Computed values

Hf3FeIr2 (space group P4/mmm), +2.4% biaxial strain parallel to (001), zero out-of-plane strain by DFT-PBEsol -> theoretical Eg 0.00 eV
hafnium nitride (space group P63/mmc), uniaxial strain ∥ [0001]: -2.25% by DFT-HSE06 -> theoretical Eg 0.00 eV [expt.: unstrained HfN (Fm-3m): band gap 0 eV (a metal, no gap)]
Ta3W (space group Immm), +3.6% shear strain between [100] and [010] by HSE12s+SOC -> theoretical Eg 0.00 eV
Nb3GeO6 (space group P6322), +1.6% (0001) biaxial strain by DFT (LDA) -> DOS near EF (about ±0.4 eV) 0.431 states/eV per atom
Ca3RuFe2O9 (space group P4/mmm), using the Sr3RuFe2O9 cell parameters by vdW-DF-cx -> theoretical Eg 0.00 eV
Cd3Hg2ZnTe6 (space group Cm) by DFT-PBEsol -> volume per atom 33.2 Å^3/atom
Sn2BiInSe2S3 (space group Cm) by PET-OMat-S (machine-learned potential) -> volume per atom 28.0 Å^3/atom
KCaClBr2 (space group Cmcm) by TASK -> directionally averaged hole effective mass (harmonic mean) 1.629 m₀
NaP3O8 (space group C2/m), uniaxial strain ∥ [001]: -1% by DSH -> theoretical Eg 9.35 eV
Co2PtNi2Al5 (space group P4mm), P4mm configuration, 9% heteroatomic pairs by DFT-r2SCAN -> DOS near EF (about ±0.4 eV) 0.448 states/eV per atom
TiSn3S6Se2 (space group C2), at 1.5 GPa by PET-OMat-S (machine-learned potential) -> volume per atom 23.4 Å^3/atom
cubic double perovskite BYNO, +1.6% (001) biaxial strain by PET-OMAD-S (machine-learned potential) -> volume per atom 15.3 Å^3/atom [expt.: unstrained Ba2YNbO6 (Fm-3m): volume 14.99 Å³/atom (diffraction)]
indium bismuthide (space group P-6m2), uniaxial strain ∥ [0001]: -1% by rev-vdW-DF2 (remark: doubtful: the k-mesh, or the interpolation on it, may be too coarse) -> DOS near EF (about ±0.2 eV) 0.553 states/eV per atom
Cs3NbO8 (space group I-42m) by DFT-r2SCAN -> conduction-band effective mass 2.06 m₀
Rh8Ge (space group I4/mmm) by HSE12 -> DOS near EF (about ±0.2 eV) 0.802 states/eV per atom
ZrCrSb (space group Pnma), uniaxial strain ∥ [010]: +1.6% by PBEsol+U -> magnetization M 0.00 μB/atom
LiAlSiGeO6 (space group P2), +0.5% (010) biaxial strain by LAK -> directionally averaged hole effective mass (harmonic mean) 2.474 m₀, total energy per atom referenced to zero strain 0.227 meV atom⁻¹, average in-plane normal stress (+ tensile, − compressive) 0.608 GPa
K4Na2PBi (space group P-6m2) by sX-LDA -> volume per atom 33.2 Å^3/atom
Ta3NbMo2 (space group I4/mmm) by AM05 -> DOS near EF (about ±0.4 eV) 1.006 states/eV per atom
K2MnFCl4 (space group P4/mmm) by DFT-PBEsol -> formation energy from the elements -1.78 eV atom⁻¹
Ag3TaSSe3 (space group R3m), -2% biaxial strain in the (11-20) plane by DFT-HSE06 -> theoretical smallest valence-to-conduction band gap at the same k-point 3.059 eV, directionally averaged hole effective mass (harmonic mean) 0.672 m₀, total energy per atom referenced to zero strain 2.938 meV atom⁻¹, average in-plane normal stress (+ tensile, − compressive) -0.751 GPa
KScBi2O6 (space group R3) by SevenNet-0 (machine-learned potential) -> lowest Γ-point phonon frequency excluding acoustic modes (imaginary reported as negative) 95.83 cm^-1
Pt6CuSb (space group P4/mmm), P4/mmm configuration, 33% heteroatomic pairs by DFT-r2SCAN -> DOS near EF (about ±0.4 eV) 0.724 states/eV per atom, energy per atom referenced to the Fm-3m atomic arrangement -3.267 meV atom⁻¹
Al7P6Sb (space group Cm), +1.5% [010] uniaxial strain, lateral dimensions fixed by DSH -> theoretical Eg 1.49 eV